Calculated properties

LDA+U predicts that stannic oxide (#154) (remark: doubtful) has a hole mass (harmonic mean over directions) of 7.620 m_e.

DFT-PBEsol gives a sheet of InS (-2.4% uniaxial strain along a shortest lattice vector) an electron affinity of 4.45 eV.

CHGNet 0.3.0+D3(BJ) (machine-learned potential) gives Ruddlesden-Popper barium orthostannate (biaxially strained by -2.4% in the (001) plane) a volume of 16.2 Å³/atom. Experiment gives unstrained Ba2SnO4 (I4/mmm) a volume of 16.17 Å³/atom (diffraction).

DFT-PBE predicts that CsAg3O2 (P-3m1) has a volume of 27.7 Å³/atom.